{"formula": "ZnFe2GeO6", "sg": "R3", "xc": "r2SCAN+U, at 0 K, by one route", "spontaneous polarization Ps [μC/cm2]": 106.8}
{"formula": "Tl5BiO4", "sg": "P2/m", "xc": "DFT-HSE06", "calculated Eg^dir [eV]": 0.32}
{"formula": "Sr(PF6)Cl", "sg": "P4/nmm", "xc": "DD-r2SCANH with spin-orbit coupling", "DD-r2SCANH minimum direct gap minus fundamental gap [eV]": 0.00}
{"formula": "ThAgPO", "sg": "P4/nmm", "xc": "r2SCAN, of the electrons alone", "refraction index": 3.585, "birefringence Δn": 0.622}
{"formula": "ilmenite-type lithium tantalate", "xc": "PBE0", "V/N [Å^3/atom]": 11.2, "experiment": "LiTaO3 (R3c): volume = 10.57 Å³/atom (293 K, diffraction)"}
{"formula": "Ac1 O4 P1", "sg": "I41/a", "xc": "DFT-r2SCAN", "magnetic moment per atom [Bohr magnetons per atom]": 0.00}
{"formula": "NaZn3ScS5", "sg": "R3m", "xc": "DFT-HSE06", "calculated Eg^dir [eV]": 3.39}
{"formula": "TiTcB4", "sg": "Immm", "xc": "PBEsol, harmonic", "lowest non-acoustic phonon frequency at Γ using the PBEsol functional (negative values denote imaginary modes) [cm^-1]": 149, "highest Γ-point phonon frequency without LO-TO splitting (PBEsol) [cm^-1]": 901, "PBEsol frequency of the softest cell-doubling mode (negative values denote imaginary modes) [cm^-1]": 99, "largest imaginary phonon frequency from PBEsol (shown as negative, 0 if none) [cm^-1]": 0, "upper edge of the PBEsol phonon spectrum [cm^-1]": 911, "mean vibrational frequency calculated with the PBEsol functional [cm^-1]": 496}
{"formula": "Se4 Si1 Sn2", "sg": "Pc", "xc": "DFT-r2SCAN", "electron effective mass m* [m_0]": 0.82}
{"formula": "TlBa2VO6", "sg": "Fm-3m", "xc": "DFT-r2SCAN", "D_calc [g/cc]": 7.44, "formation energy with respect to competing phases [meV atom⁻¹]": 148, "cohesive energy of the solid [eV per atom]": 5.19}
{"formula": "Ge3 Ni4 P9", "sg": "R3", "xc": "DFT-r2SCAN", "magnetic moment per atom [Bohr magnetons per atom]": 0.00}
{"formula": "N6 Th3 V2", "sg": "I4/mmm", "xc": "DFT-r2SCAN", "magnetic moment per atom [Bohr magnetons per atom]": 0.00}